Task: estimate the PET-OMAD-S (machine-learned potential) result for ZrCu₂P₂ (P3̄m1) (uniaxial [0001] strain of +1.2%).
Answer: average volume per atom 15.1 A^3/atom

Task: estimate the PBE result for hcp Nb (P6₃/mmc).
Answer: average volume per atom 18.6 A^3/atom
As measured, Nb (Im-3m) has a volume of 18.56 Å³/atom (diffraction).

Q: What does PET-OMAD-S+D3(BJ) (machine-learned potential) give for CdPbI₄ (P3m1) (+3.6% equibiaxial strain in (0001))?
A: The average volume per atom is 36.0 A^3/atom.

Q: What does SevenNet-l3i5 (machine-learned potential) give for Cu2Cl3 (R-3c)?
A: The average volume per atom is 18.8 A^3/atom.